First-principles data

Q: What does HSE give for Rb2AgCuBr4Cl2 (space group I4/mmm)?
A: The calculated widest gap near the Fermi level is 2.543 eV.

Q: What does BEEF-vdW give for Ge4SSe3 (space group No. 7)?
A: The calculated widest gap near the Fermi level is 1.021 eV and the calculated gap between filled and empty levels is 1.021 eV.
When GeS0.25Se0.75 (alloy, Pnma) is measured, the band gap is 1.27 eV (nanostructure, diffuse reflectance).

Task: estimate the LDA result for neutral antisite zirconium on the hafnium sublattice in HfZrO4 (space group No. 88) (simulation box of 24 atoms).
Answer: calculated widest gap near the Fermi level 4.066 eV and calculated gap between filled and empty levels 4.066 eV

Task: estimate the HSE result for AgAlO2 (space group P63/mmc).
Answer: calculated widest gap near the Fermi level 2.863 eV and calculated gap between filled and empty levels 2.863 eV
In the lab, AgAlO2 (β, cristobalite type) shows a band gap of 2.95 eV.

Q: What does HISS give for a neutral missing chlorine atom (site 2 of 2) in MoO2Cl2 (space group No. 9) (simulation box of 30 atoms) (remark: doubtful)?
A: The calculated widest gap near the Fermi level is 2.260 eV.

Task: estimate the HSE result for P substituting for S in BeCd3S4 (space group P-43m) (1 in 16).
Answer: calculated widest gap near the Fermi level 2.223 eV and calculated gap between filled and empty levels 0.000 eV

Task: estimate the GGA-PBEsol result for Sb substituting for S (site 2 of 3) in CaPS3 (space group P21/c) (1 in 24).
Answer: calculated widest gap near the Fermi level 1.555 eV and calculated gap between filled and empty levels 0.252 eV

Q: What does TASK give for Mg2CuGaS4 (space group No. 121)?
A: The calculated widest gap near the Fermi level is 2.781 eV and the calculated gap between filled and empty levels is 2.781 eV.

Q: What does vdW-DF-cx give for a neutral B vacancy in α-CaB2H8 (space group Fddd) (44-atom cell)?
A: The calculated widest gap near the Fermi level is 4.227 eV and the calculated gap between filled and empty levels is 0.564 eV.

Task: estimate the HSE result for Cs2ThH2S4 (space group No. 2).
Answer: calculated widest gap near the Fermi level 3.620 eV and calculated gap between filled and empty levels 3.620 eV

Task: estimate the HSE result for an indium-for-palladium substitution in BaLa2PdO5 (space group No. 127) (on 1 of 4 sublattice sites).
Answer: calculated widest gap near the Fermi level 1.813 eV, calculated gap between filled and empty levels 1.813 eV, net spin moment of the cell 1 μB and largest spin moment on one atom 0.710 μB

Q: What does HSE give for an antimony-for-phosphorus substitution (site 1 of 3) in tetragonal Zn3P2 (on 1 of 16 sublattice sites)?
A: The calculated widest gap near the Fermi level is 1.027 eV and the calculated gap between filled and empty levels is 1.027 eV.
When undoped Zn3P2 (P42/nmc) is measured, the band gap is 1.5 eV (300 K, direct).

Q: What does DD-r2SCANH give for Zn substituting for Ga in H3GaNF3 (space group C2) (1 in 6)?
A: The calculated widest gap near the Fermi level is 5.460 eV, the calculated gap between filled and empty levels is 5.107 eV, the net spin moment of the cell is 1 μB and the largest spin moment on one atom is 0.285 μB.

Q: What does DD-r2SCANH give for Hf substituting for Sn in Ruddlesden-Popper Ba2SnO4 (space group I4/mmm) (1 in 5)?
A: The calculated widest gap near the Fermi level is 5.857 eV and the calculated gap between filled and empty levels is 5.857 eV.

Task: estimate the HSE result for a neutral missing tellurium atom in SnZnSeTe (space group No. 8) (simulation box of 36 atoms).
Answer: calculated widest gap near the Fermi level 0.501 eV and calculated gap between filled and empty levels 0.501 eV

Task: estimate the optB88-vdW result for an yttrium-for-titanium substitution in TiO2-II (on 1 of 8 sublattice sites).
Answer: calculated widest gap near the Fermi level 2.493 eV and calculated gap between filled and empty levels 0.000 eV
When TiO2 (Pbcn) is measured, the band gap is 3.18 eV (powder, nanostructure, valence-loss EELS and UV-VIS diffuse reflectance).

Q: What does rMS-RPBEl give for Cd3HgZn2Se6 (space group Cm)?
A: The calculated widest gap near the Fermi level is 0.679 eV and the calculated gap between filled and empty levels is 0.679 eV.

Q: What does HSE give for a sulfur-for-bromine substitution (11-fold site) in hexagonal Hg2NBr (on 1 of 8 sublattice sites)?
A: The calculated widest gap near the Fermi level is 0.992 eV, the calculated gap between filled and empty levels is 0.000 eV, the net spin moment of the cell is 1 μB and the largest spin moment on one atom is 0.892 μB.

Task: estimate the DD-r2SCANH result for a neutral missing oxygen atom (site 8 of 8) in SrCa3Sn4O12 (space group No. 6) (simulation box of 40 atoms).
Answer: calculated widest gap near the Fermi level 3.221 eV and calculated gap between filled and empty levels 3.221 eV

Task: estimate the HSE result for a phosphorus-for-antimony substitution in SnSb2Te4 (space group No. 166) (on 1 of 8 sublattice sites).
Answer: calculated widest gap near the Fermi level 0.517 eV and calculated gap between filled and empty levels 0.517 eV

Task: estimate the HSE result for a titanium-for-antimony substitution in KSbO3 (space group No. 227) (on 1 of 8 sublattice sites).
Answer: calculated widest gap near the Fermi level 2.537 eV, calculated gap between filled and empty levels 0.465 eV, net spin moment of the cell 1 μB and largest spin moment on one atom 0.154 μB

Q: What does HSE give for Se substituting for S (site 2 of 3) in SnGeS3 (space group P21/c) (1 in 24)?
A: The calculated widest gap near the Fermi level is 2.124 eV and the calculated gap between filled and empty levels is 2.124 eV.
Measurements on undoped SnGeS3 (P21/c) find a band gap of 2.23 eV.

Q: What does HSE give for a neutral missing rubidium atom in Rb2SnSb2 (space group No. 72) (simulation box of 30 atoms)?
A: The calculated widest gap near the Fermi level is 1.020 eV, the calculated gap between filled and empty levels is 0.087 eV, the net spin moment of the cell is 1 μB and the largest spin moment on one atom is 0.224 μB.

Q: What does r²SCAN give for a cadmium-for-indium substitution (site 1 of 3) in In3Ga5As8 (space group No. 6) (on 1 of 6 sublattice sites)?
A: The calculated widest gap near the Fermi level is 0.214 eV and the calculated gap between filled and empty levels is 0.000 eV.

Q: What does HSE give for a gallium-for-tin substitution in AgSnAsTe3 (space group No. 11) (on 1 of 4 sublattice sites)?
A: The calculated widest gap near the Fermi level is 0.447 eV and the calculated gap between filled and empty levels is 0.000 eV.

Task: estimate the PBEsol0 result for orthorhombic GdScO3.
Answer: calculated widest gap near the Fermi level 6.882 eV, calculated gap between filled and empty levels 6.882 eV and largest spin moment on one atom 6.854 μB

Task: estimate the optB88-vdW result for Ge substituting for Sb (site 2 of 4) in In2Al3PSb4 (space group Imm2) (1 in 20).
Answer: calculated widest gap near the Fermi level 0.255 eV and calculated gap between filled and empty levels 0.000 eV

Q: What does r²SCAN give for Ge substituting for In (site 1 of 4) in In4Al3P6As (space group R3m) (1 in 12) (remark: doubtful: the moment doesn't fit the electron count, so bands are partly filled on this k-mesh)?
A: The calculated widest gap near the Fermi level is 0.929 eV and the calculated gap between filled and empty levels is 0.000 eV.

Q: What does DD-r2SCANH give for Cd3HgZn2S6 (space group No. 156)?
A: The calculated widest gap near the Fermi level is 2.243 eV and the calculated gap between filled and empty levels is 2.243 eV.

Q: What does r2SCANh give for Ga8Se3S5 (space group No. 1)?
A: The calculated widest gap near the Fermi level is 2.243 eV and the calculated gap between filled and empty levels is 2.243 eV.

Task: estimate the RS-DDH result for MgTe (space group No. 160).
Answer: calculated widest gap near the Fermi level 3.636 eV and calculated gap between filled and empty levels 3.636 eV
Experiment gives MgTe (zincblende, F-43m) a band gap of 3.4 eV (direct, low temperature).

Q: What does GGA-PBEsol give for a neutral missing cesium atom in CsPS3 (space group No. 71) (simulation box of 40 atoms)?
A: The calculated widest gap near the Fermi level is 1.802 eV and the calculated gap between filled and empty levels is 0.000 eV.